First-principles data

compound, space group, system, method, remark, result, measured
Bi₂CoAlO₆, Pmm2, -2.4% biaxial (001) strain at constant perpendicular cell length, rev-vdW-DF2, not the ground state, net magnetization 0.40 μB/atom, -
silica, C2/c, -, mBJ, -, calculated band-gap energy 8.52 eV, "SiO2 (amorphous, fused silica): band gap 9.0 eV (298 K)"
AlWMo, I4mm, -, PBEsol, -, direction-averaged ρλ 9.568 10⁻¹⁶ Ω m²; ρλ perpendicular to the c-axis 11.83 10⁻¹⁶ Ω m²; ρ0λ along c 6.920 10⁻¹⁶ Ω m²; Poisson's ratio (Voigt–Reuss–Hill average) 0.301; polycrystalline longitudinal sound velocity 5.591 km s⁻¹; polycrystalline shear wave velocity 2.984 km s⁻¹, -
In₇GaAsSb₇, R3m, +1.2% strain applied along the [0001] axis, PBE, -, strain energy per atom 1.001 meV atom⁻¹; applied uniaxial stress (σ > 0 for tension) 0.777 GPa, -
MnFe₂Ni₉, Cmmm, pressure: 9 GPa, r2SCAN, -, net magnetization 1.31 μB/atom, -
PbTiO₂S, P4/mmm, keeping the CaTiO₂S lattice, r2SCAN, -, mean nearest-neighbour (NN) spacing 2.202 angstrom; average distance from the Pb site to its 4 nearest neighbors 2.738 angstrom, -
rock salt strontium oxide, Fm3̄m, -, MACE-MPA-0 (machine-learned potential), -, modulus of rigidity (Hill average) 56.56 GPa; E_VRH 139.2 GPa; elastic stiffness coefficient c11 167.4 GPa; elastic stiffness coefficient c12 45.57 GPa; elastic stiffness coefficient c44 53.83 GPa; Poisson's ratio (Voigt–Reuss–Hill average) 0.231, "shear modulus 58.72 GPa (rock salt, single crystal, 300 K, Hill average from single-crystal constants, ultrasonic pulse), Young's modulus 142.3 GPa (300 K, Hill average of single-crystal elastic constants), C11 160.1 GPa (rock salt, single crystal), C12 43.5 GPa (rock salt, single crystal), C44 58 GPa, Poisson's ratio 0.235 (isotropic average of measured elastic constants)"
Ruddlesden-Popper barium orthostannate, -, -, PET-OMat-S (machine-learned potential), -, volume 17.1 A^3/atom, volume 16.17 Å³/atom (diffraction)
SnSi₇, I4̄2m, keeping the GeSi₇ lattice, PET-MAD-S 1.6 (machine-learned potential), -, elastic stiffness coefficient c44 61.92 GPa; Poisson's ratio (Voigt–Reuss–Hill average) 0.294; polycrystalline longitudinal sound velocity 7.250 km s⁻¹; polycrystalline shear wave velocity 3.918 km s⁻¹; Debye temperature from elastic wave velocities 476.0 K, -
tin monoxide, -, two-dimensional crystal, PBE, -, calculated band-gap energy 3.03 eV, -
ScGaO₃, R32, -, PBEsol+D3(BJ), -, volume 10.5 A^3/atom, -
TlScF₄, P4/mmm, "under uniaxial strain of +3% in the [001] direction, other dimensions fixed", PET-MAD-S 1.6 (machine-learned potential), -, strain energy per atom 3.542 meV atom⁻¹; applied uniaxial stress (σ > 0 for tension) 2.007 GPa, -
ScWC₂, P6₃/mmc, -, PET-OMat-S (machine-learned potential), -, modulus of rigidity (Hill average) 156.6 GPa; E_VRH 383.6 GPa; elastic stiffness coefficient c11 479.0 GPa; elastic stiffness coefficient c12 98.51 GPa; elastic stiffness coefficient c13 135.8 GPa; elastic stiffness coefficient c33 392.3 GPa, -
Sb₂STe₂, -, two-dimensional crystal, LDA, doubtful, E_vac − E_CBM 4.21 eV, -
FeCoB2, Pmc21, +2.4% uniaxial strain along [001], PBE, -, calculated band-gap energy 0.00 eV, -
Zr₆Al₂CO, C2/m, -, SevenNet-0 (machine-learned potential), -, formation energy from the elements -0.90 eV per atom, -